{"formula": "rhombohedral LuRbSe₂", "sg": "R3̄m, no. 166", "case": "-3% uniaxial strain along [0001]", "xc": "DFT-PBE", "a-axis lattice constant [Å]": 4.195, "cell length c [Å]": 23.22, "ρ_calc [g/cm3]": 5.890, "mean nearest-neighbour (NN) spacing [Å]": 2.983, "shortest Lu nearest-neighbour distance [Å]": 2.847, "distance from Lu to its farthest first-shell neighbor [Å]": 2.847, "expt.": "unstrained LuRbSe2 (R-3m): a = 4.129, c = 23.614 Å (153 K, diffraction)"}
{"formula": "tetragonal ordered Sr₀.₅Ca₀.₅TiO₃", "sg": "I4̄2m, no. 121", "case": "-1.5% biaxial strain in the (001) plane", "xc": "DFT-PBEsol", "a-axis lattice constant [Å]": 5.326, "cell length c [Å]": 7.892, "ρ_calc [g/cm3]": 4.738, "mean nearest-neighbour (NN) spacing [Å]": 2.045, "shortest O nearest-neighbour distance [Å]": 1.927, "distance from O to its farthest first-shell neighbor [Å]": 1.973}
{"formula": "tetragonal Ru₃Sr₂BaO₉", "sg": "P4/mmm, no. 123", "xc": "DFT-PBEsol", "a-axis lattice constant [Å]": 3.931, "cell length c [Å]": 11.83, "ρ_calc [g/cm3]": 6.903, "mean nearest-neighbour (NN) spacing [Å]": 2.122, "shortest Sr nearest-neighbour distance [Å]": 2.739, "distance from Sr to its farthest first-shell neighbor [Å]": 2.780}
{"formula": "hexagonal ordered Si₀.₅Ge₀.₅", "sg": "P6₃/mmc, no. 194", "case": "at 4.5 GPa", "xc": "DFT-PBE", "a-axis lattice constant [Å]": 3.696, "cell length c [Å]": 5.849, "ρ_calc [g/cm3]": 4.835, "mean nearest-neighbour (NN) spacing [Å]": 2.587, "avg. NN distance at the Si site (6 neighbors) [Å]": 2.587}
{"formula": "anti-CdI2-type Ti2O", "sg": "P-3m1", "xc": "DFT-PBEsol", "a-axis lattice constant [Å]": 2.954, "cell length c [Å]": 4.728, "ρ_calc [g/cm3]": 5.194, "mean nearest-neighbour (NN) spacing [Å]": 2.111, "shortest O nearest-neighbour distance [Å]": 2.111, "distance from O to its farthest first-shell neighbor [Å]": 2.111, "expt.": "a = 2.96 Å (anti-CdI2 type, 298 K), density = 5 g/cm³ (hexagonal, X-ray density)"}
{"formula": "tetragonal ordered CdSe₀.₅Te₀.₅", "sg": "P4̄m2, no. 115", "xc": "DFT-PBE", "a-axis lattice constant [Å]": 4.543, "cell length c [Å]": 6.398, "ρ_calc [g/cm3]": 5.425, "mean nearest-neighbour (NN) spacing [Å]": 2.748}
{"formula": "CdI2-type SnSe₂", "case": "-1.5% uniaxial strain along [0001]", "xc": "PBE+D3(BJ)", "a-axis lattice constant [Å]": 3.850, "cell length c [Å]": 5.917, "ρ_calc [g/cm3]": 6.047, "mean nearest-neighbour (NN) spacing [Å]": 2.732, "shortest Se nearest-neighbour distance [Å]": 2.732, "distance from Se to its farthest first-shell neighbor [Å]": 2.732, "expt.": "unstrained SnSe2 (P-3m1): a = 3.81, c = 6.14 Å (single crystal); unstrained SnSe2 (trigonal, P-3m1): density = 6.01 g/cm³"}
{"formula": "rhombohedral Nb₂CN", "sg": "R3̄m, no. 166", "xc": "DFT-PBEsol", "a-axis lattice constant [Å]": 3.127, "cell length c [Å]": 15.34, "ρ_calc [g/cm3]": 8.122, "mean nearest-neighbour (NN) spacing [Å]": 2.187}
{"formula": "rhombohedral GaScMgO₄", "sg": "R3m, no. 160", "case": "+1% uniaxial strain along [0001]", "xc": "DFT-PBEsol", "a-axis lattice constant [Å]": 3.290, "cell length c [Å]": 25.30, "ρ_calc [g/cm3]": 4.265, "mean nearest-neighbour (NN) spacing [Å]": 1.973, "shortest O nearest-neighbour distance [Å]": 1.900, "distance from O to its farthest first-shell neighbor [Å]": 2.155}
{"formula": "triclinic AlMnO₃", "sg": "P1̄, no. 2", "case": "-2.4% biaxial strain in the (001) plane", "xc": "DFT-PBE", "a-axis lattice constant [Å]": 4.697, "unit-cell edge length b [Å]": 4.828, "cell length c [Å]": 5.229, "ρ_calc [g/cm3]": 4.615, "mean nearest-neighbour (NN) spacing [Å]": 1.854, "shortest Mn nearest-neighbour distance [Å]": 1.856}
{"formula": "rhombohedral ordered HgSe₀.₅Te₀.₅", "sg": "R3̄m, no. 166", "case": "at 1 GPa", "xc": "DFT-PBE", "a-axis lattice constant [Å]": 4.192, "cell length c [Å]": 20.69, "ρ_calc [g/cm3]": 9.616, "mean nearest-neighbour (NN) spacing [Å]": 2.944, "shortest Se nearest-neighbour distance [Å]": 2.915, "distance from Se to its farthest first-shell neighbor [Å]": 2.915}
{"formula": "tetragonal RuTiBa₂O₆", "sg": "P4/mmm, no. 123", "xc": "DFT-PBE", "a-axis lattice constant [Å]": 4.019, "cell length c [Å]": 8.118, "ρ_calc [g/cm3]": 6.581, "mean nearest-neighbour (NN) spacing [Å]": 2.172, "shortest Ba nearest-neighbour distance [Å]": 2.842, "distance from Ba to its farthest first-shell neighbor [Å]": 2.867}
{"formula": "Mo2S3Se", "sg": "C2/m", "case": "+1.6% biaxial strain in the (100) plane", "xc": "PBE+D3(BJ)", "a-axis lattice constant [Å]": 25.03, "unit-cell edge length b [Å]": 3.231, "cell length c [Å]": 5.591, "ρ_calc [g/cm3]": 5.522, "mean nearest-neighbour (NN) spacing [Å]": 2.430, "shortest S nearest-neighbour distance [Å]": 2.406}
{"formula": "rhombohedral Co₃Mn", "sg": "R3̄m, no. 166", "case": "-1.5% biaxial strain in the (0001) plane", "xc": "DFT-PBEsol", "a-axis lattice constant [Å]": 7.793, "cell length c [Å]": 2.460, "ρ_calc [g/cm3]": 8.921, "mean nearest-neighbour (NN) spacing [Å]": 2.395, "shortest Co nearest-neighbour distance [Å]": 2.395, "distance from Co to its farthest first-shell neighbor [Å]": 2.460}
{"formula": "monoclinic Ge₁₁Si", "sg": "Cm, no. 8", "xc": "DFT (r2SCAN)", "a-axis lattice constant [Å]": 17.41, "unit-cell edge length b [Å]": 3.999, "cell length c [Å]": 7.998, "ρ_calc [g/cm3]": 5.068, "mean nearest-neighbour (NN) spacing [Å]": 2.438, "interaxial angle β in the conventional cell [deg]": 103.3}
{"formula": "Sr2Sn2As3Cl3", "sg": "Cm", "case": "-2.25% biaxial strain in the (100) plane", "xc": "rev-vdW-DF2", "remark": "doubtful", "a-axis lattice constant [Å]": 15.83, "unit-cell edge length b [Å]": 4.180, "cell length c [Å]": 8.795, "mean nearest-neighbour (NN) spacing [Å]": 2.822, "shortest Sr nearest-neighbour distance [Å]": 2.840, "distance from Sr to its farthest first-shell neighbor [Å]": 3.292}
{"formula": "monoclinic ordered Ge₀.₂₅Si₀.₇₅", "sg": "Cm, no. 8", "case": "+0.5% uniaxial strain along [100]", "xc": "DFT-PBEsol", "a-axis lattice constant [Å]": 20.28, "unit-cell edge length b [Å]": 3.888, "cell length c [Å]": 6.731, "ρ_calc [g/cm3]": 3.127, "mean nearest-neighbour (NN) spacing [Å]": 2.366, "shortest Si nearest-neighbour distance [Å]": 2.353}
{"formula": "tetragonal Ni₆FeMn", "sg": "P4/mmm, no. 123", "case": "+2.4% biaxial strain in the (110) plane", "xc": "DFT-PBE", "a-axis lattice constant [Å]": 3.577, "cell length c [Å]": 7.282, "ρ_calc [g/cm3]": 8.254, "mean nearest-neighbour (NN) spacing [Å]": 2.483, "shortest Ni nearest-neighbour distance [Å]": 2.483, "distance from Ni to its farthest first-shell neighbor [Å]": 2.576}
{"formula": "rhombohedral Mg₂AsCl", "sg": "R3m, no. 160", "case": "-3% biaxial strain in the (0001) plane", "xc": "DFT-PBEsol", "a-axis lattice constant [Å]": 4.235, "cell length c [Å]": 19.66, "ρ_calc [g/cm3]": 2.593, "mean nearest-neighbour (NN) spacing [Å]": 2.499, "shortest Cl nearest-neighbour distance [Å]": 2.632, "distance from Cl to its farthest first-shell neighbor [Å]": 2.796}
{"formula": "trigonal GaB₂N₂As", "sg": "P3m1, no. 156", "case": "at 2.5 GPa", "xc": "DFT-PBEsol", "a-axis lattice constant [Å]": 3.062, "cell length c [Å]": 7.545, "ρ_calc [g/cm3]": 5.266, "mean nearest-neighbour (NN) spacing [Å]": 1.767, "shortest B nearest-neighbour distance [Å]": 1.543, "distance from B to its farthest first-shell neighbor [Å]": 2.042}
{"formula": "zircon-type ScPO₄", "case": "+2% biaxial strain in the (001) plane", "xc": "DFT-PBE", "a-axis lattice constant [Å]": 6.803, "cell length c [Å]": 5.767, "ρ_calc [g/cm3]": 3.482, "mean nearest-neighbour (NN) spacing [Å]": 1.670, "shortest Sc nearest-neighbour distance [Å]": 2.245, "distance from Sc to its farthest first-shell neighbor [Å]": 2.247, "expt.": "unstrained ScPO4 (pretulite, I41/amd): a = 6.589, c = 5.806 Å; unstrained ScPO4 (tetragonal, I41/amd): density = 3.7 g/cm³"}
{"formula": "orthorhombic ordered Ga₀.₇₅Al₀.₂₅Sb₀.₇₅As₀.₂₅", "sg": "Amm2, no. 38", "case": "+1.2% biaxial strain in the (001) plane", "xc": "DFT-PBE", "a-axis lattice constant [Å]": 4.363, "unit-cell edge length b [Å]": 8.743, "cell length c [Å]": 12.05, "ρ_calc [g/cm3]": 4.886, "mean nearest-neighbour (NN) spacing [Å]": 2.608, "shortest Sb nearest-neighbour distance [Å]": 2.652}
{"formula": "orthorhombic NiPdGeSi", "sg": "Pmn2₁, no. 31", "case": "+4.5% biaxial strain in the (001) plane", "xc": "DFT-PBE", "a-axis lattice constant [Å]": 3.633, "unit-cell edge length b [Å]": 5.785, "cell length c [Å]": 5.724, "ρ_calc [g/cm3]": 7.340, "mean nearest-neighbour (NN) spacing [Å]": 2.410, "shortest Pd nearest-neighbour distance [Å]": 2.371}
{"formula": "Sn4S3Se5", "sg": "Cm", "case": "-2% biaxial strain in the (100) plane", "xc": "PBE+D3(BJ)", "a-axis lattice constant [Å]": 25.07, "unit-cell edge length b [Å]": 3.703, "cell length c [Å]": 6.402, "ρ_calc [g/cm3]": 5.571, "mean nearest-neighbour (NN) spacing [Å]": 2.629, "shortest Sn nearest-neighbour distance [Å]": 2.578}
{"formula": "monoclinic Ni₃CoSi₄", "sg": "Pm, no. 6", "case": "at 12 GPa", "xc": "DFT-PBE", "a-axis lattice constant [Å]": 5.212, "unit-cell edge length b [Å]": 3.079, "cell length c [Å]": 5.671, "ρ_calc [g/cm3]": 6.338, "mean nearest-neighbour (NN) spacing [Å]": 2.248, "shortest Si nearest-neighbour distance [Å]": 2.237}
{"formula": "Sc3Al2InN6", "sg": "C2/m", "case": "+1.5% biaxial strain in the (001) plane", "xc": "DFT-PBEsol", "a-axis lattice constant [Å]": 9.964, "unit-cell edge length b [Å]": 4.449, "cell length c [Å]": 6.185, "ρ_calc [g/cm3]": 4.975, "mean nearest-neighbour (NN) spacing [Å]": 2.109, "shortest N nearest-neighbour distance [Å]": 2.017}
{"formula": "tetragonal ReRbO₄", "sg": "I4₁/a, no. 88", "xc": "DFT-PBE", "a-axis lattice constant [Å]": 5.997, "cell length c [Å]": 13.49, "ρ_calc [g/cm3]": 4.596, "mean nearest-neighbour (NN) spacing [Å]": 1.950, "expt.": "a = 5.803, c = 13.167 Å (scheelite), density = 4.99 g/cm³ (H0_4)"}
{"formula": "rhombohedral ordered Sn₀.₅Ge₀.₅", "sg": "R3m, no. 160", "case": "+1.6% biaxial strain in the (0001) plane", "xc": "DFT-PBEsol", "a-axis lattice constant [Å]": 4.386, "cell length c [Å]": 52.85, "ρ_calc [g/cm3]": 5.412, "mean nearest-neighbour (NN) spacing [Å]": 2.612, "shortest Ge nearest-neighbour distance [Å]": 2.468, "distance from Ge to its farthest first-shell neighbor [Å]": 2.675}
{"formula": "trigonal ordered In₀.₅Al₀.₅P₀.₅As₀.₅", "sg": "P3m1, no. 156", "xc": "DFT-PBEsol", "a-axis lattice constant [Å]": 4.064, "cell length c [Å]": 6.727, "ρ_calc [g/cm3]": 4.274, "mean nearest-neighbour (NN) spacing [Å]": 2.473}
{"formula": "rhombohedral ordered Mg₀.₄Cd₀.₆Te", "sg": "R3m, no. 160", "xc": "DFT (r2SCAN)", "a-axis lattice constant [Å]": 4.614, "cell length c [Å]": 56.35, "ρ_calc [g/cm3]": 4.909, "mean nearest-neighbour (NN) spacing [Å]": 2.814, "shortest Cd nearest-neighbour distance [Å]": 2.834, "distance from Cd to its farthest first-shell neighbor [Å]": 2.844}
{"formula": "L12 GaFe₃", "sg": "Pm3̄m, no. 221", "xc": "DFT-PBEsol", "a-axis lattice constant [Å]": 3.618, "ρ_calc [g/cm3]": 8.319, "mean nearest-neighbour (NN) spacing [Å]": 2.558, "expt.": "a = 3.701 Å (diffraction)"}
{"formula": "cubic InPdLi₂", "sg": "F4̄3m, no. 216", "case": "+0.75% uniaxial strain along [111]", "xc": "DFT-PBEsol", "a-axis lattice constant [Å]": 6.312, "ρ_calc [g/cm3]": 6.209, "mean nearest-neighbour (NN) spacing [Å]": 2.726, "shortest Pd nearest-neighbour distance [Å]": 2.725, "distance from Pd to its farthest first-shell neighbor [Å]": 2.757, "⟨ε⊥⟩ [%]": -0.199}